With r²SCAN+U+rVV10, we obtain for Al2WMoO4Cl8 (C2/m) an incompressibility of 45 GPa.

Calculations on the (211) surface of ScKr2F7 (P4mm, No. 99) with r2SCAN meta-GGA (remark: may be polar) yield a surface energy of 0.38 J/m².

Calculations on Zr4ThBa2N8 (I4/mmm, No. 139) with r2SCAN meta-GGA yield a ΔH_f of -1.72 eV/atom.

With r²SCAN+rVV10, we obtain for Ag4ZnS3 (Pm) a cell volume per atom of 19.7 Å³/atom.

With r2SCAN meta-GGA, we obtain for Ni4Si3 (Pnma) (no spin) a calculated density of 6.62 g/cm3, a cohesive energy of 5.13 eV/atom and an electronic DOS g(E_F) of 0.456 per eV per atom.

Calculations on Mo8Ni3N12 (P-31m, No. 162) with r2SCAN meta-GGA yield a highest Γ-point phonon frequency without LO–TO splitting of 708 cm^-1.

With r²SCAN+U, we obtain for ZnCr2O10P2 (P2_1/c, No. 14) a G-modulus of 67 GPa and an elastic modulus of 168 GPa.

Calculations on the (010) surface of VAgLi2O4 (Pmn2_1, No. 31) with r2SCAN meta-GGA yield a surface energy of 0.43 J/m².

With r2SCAN meta-GGA, we obtain for Zr4W3Re9 (Pm-3m) an incompressibility of 278 GPa.

With r²SCAN+rVV10, we obtain for VBi (Cmcm) a magnetization M of 0.00 μB/atom.

With r²SCAN+U, we obtain for AlCo2LaO5 (P4/n, No. 85) a calculated density of 5.51 g/cm3 and an E_compound − E_competing phases of 197 meV atom⁻¹.

Calculations on ScTeI7 (C2/m) with r²SCAN+rVV10 yield a theoretical min. direct gap of 1.88 eV.

With r²SCAN+rVV10, we obtain for Zn2Sn2As3P (P1) a ΔH_f of -0.25 eV/atom.

With r²SCAN+U, we obtain for V2MgO4 (I4_1/a, No. 88) a magnetization M of 0.00 μB/atom.

With r²SCAN+rVV10, we obtain for ZrRhSbSe5 (Pnma, No. 62) a calculated density of 5.99 g/cm3, an E_compound − E_competing phases of 70 meV atom⁻¹, a cohesive energy of 4.33 eV/atom and an electronic DOS g(E_F) of 0.08 per eV per atom.

Calculations on GaBa2Se3 (Pma2, No. 28) with r2SCAN meta-GGA yield a ΔH_f of -1.81 eV/atom.

Calculations on Sr2Mo2O5 (Cmmm) with r2SCAN meta-GGA yield a cell volume per atom of 13.9 Å³/atom.

With r²SCAN+rVV10, we obtain for MgCu2SiTe4 (Pc, No. 7) a ΔH_f of -0.30 eV/atom.

With HSE06 hybrid DFT, we obtain for magnesium telluride (MgTe) (I-43m, No. 217) a theoretical min. direct gap of 3.62 eV and a theoretical E_gap with SO coupling of 3.19 eV. Experiment gives MgTe (F-43m) a band gap of 3.6 eV. Experiment gives MgTe (phase not stated) a band gap of 3.5 eV (approximate value).

With HSE06 hybrid DFT, we obtain for calcium telluride (CaTe) (P6_3/mmc, No. 194) a theoretical min. direct gap of 3.39 eV.

Calculations on MoFe2O6 (P2_1/c, No. 14) with r²SCAN+U yield a ΔH_f of -1.73 eV/atom.

Calculations on CuMn4GaSe8 (F-43m) with r2SCAN meta-GGA yield a G-modulus of 23 GPa and an elastic modulus of 61 GPa.

Calculations on Sn2SbO6 (P-6c2, No. 188) with r²SCAN+rVV10 yield a magnetization M of 0.00 μB/atom.

With r²SCAN+rVV10, we obtain for Fr2Nd2MgCdPo6 (Amm2) a calculated density of 7.12 g/cm3 and an E_compound − E_competing phases of -1 meV atom⁻¹.

Calculations on MoMnNaO5 (Cm, No. 8) with r²SCAN+U yield a calculated density of 3.83 g/cm3 and an E_compound − E_competing phases of 94 meV atom⁻¹.

Calculations on Ca4As6O19 (I23, No. 197) with r2SCAN meta-GGA yield a G-modulus of 69 GPa and an elastic modulus of 177 GPa.

Calculations on Zn3CrN4 (I-42m) with r2SCAN meta-GGA yield a cell volume per atom of 11.2 Å³/atom.

With r2SCAN meta-GGA, we obtain for SnCo2BaN2 (P-1, No. 2) a calculated density of 6.01 g/cm3, an E_compound − E_competing phases of 81 meV atom⁻¹ and an electronic DOS g(E_F) of 0.55 per eV per atom.

Calculations on Ga2N (C222_1, No. 20) with r2SCAN meta-GGA yield a ΔH_f of -0.41 eV/atom.

With r²SCAN+rVV10, we obtain for Sn2GeAs4 (R-3, No. 148) a magnetization M of 0.00 μB/atom.

With r²SCAN0, we obtain for silica (SiO2) (Pa-3, No. 205) a theoretical E_gap of 8.68 eV. In experiments on SiO2 (phase not stated), the band gap is 9.0 eV (indirect).

With r²SCAN+rVV10, we obtain for Sn3SiO5 (Pmc2_1, No. 26) a magnetization M of 0.00 μB/atom.